Within DFT-r2SCAN, MgGeF4 [Amm2] is found to have a cell volume per atom of 11.9 Å³ per atom.
Within DFT-r2SCAN, Ga3In2Bi3Sb2 [C2, #5] is found to have a cell volume per atom of 33.1 Å³ per atom.
Within DFT-r2SCAN, B2AsSb [R3m] is found to have a formation energy per atom of 0.18 eV per atom.
In experiments on Fe2NiSi (F-43m), the saturation moment per atom is 1.025 μB (inverse Heusler, Hg2CuTi type, SQUID magnetometry). Within optB88-vdW, Fe2NiSi [F-43m, #216] is found to have a net magnetic moment μ of 1.14 μ_B/atom.